First-principles data

ScInYN3 (#156)
functional: SevenNet-0 (machine-learned potential)
shear modulus (Hill average): 69.63 GPa
Young's modulus (Hill average): 181.1 GPa
elastic constant C11: 262.1 GPa
elastic constant C12: 111.8 GPa
elastic constant C13: 89.58 GPa
elastic constant C33: 256.6 GPa

cubic barium difluoride
functional: GGA-PBE
volume: 20.5 Å³/atom
experimental value: volume 19.86 Å³/atom (diffraction)

fluorite cadmium difluoride, at 12 GPa
functional: WC
electron effective mass: 0.37 m_e
experimental value: CdF2 (Fm-3m) at ambient pressure: electron mass 0.4 m_e

fcc aluminium, +1% uniaxial strain along [001]
functional: r2SCAN meta-GGA
volume: 16.0 Å³/atom
experimental value: unstrained Al (Fm-3m): volume 16.60 Å³/atom (diffraction)

half-Heusler ScPdSb (#216)
functional: PET-OMAD-S (machine-learned potential)
shear modulus (Hill average): 44.09 GPa
Young's modulus (Hill average): 115.5 GPa
elastic constant C11: 145.9 GPa
elastic constant C12: 78.76 GPa
elastic constant C44: 52.91 GPa
highest zone-centre vibration of the computed cell: 227.4 cm⁻¹

Zn3NSb (Pm-3m)
functional: GGA-PBEsol
lowest optical phonon at the zone centre (negative if imaginary): -46.27 cm⁻¹

CaCu2Si2 (I4/mmm)
functional: PET-OMAD-S (machine-learned potential)
shear modulus (Hill average): 60.59 GPa
Young's modulus (Hill average): 150.2 GPa
elastic constant C11: 174.6 GPa
elastic constant C12: 39.26 GPa
elastic constant C13: 63.55 GPa
elastic constant C33: 186.9 GPa

nitratine (NaNO3) (R-3c), at 5 GPa
functional: DFT-LDA
electron effective mass: 2.72 m_e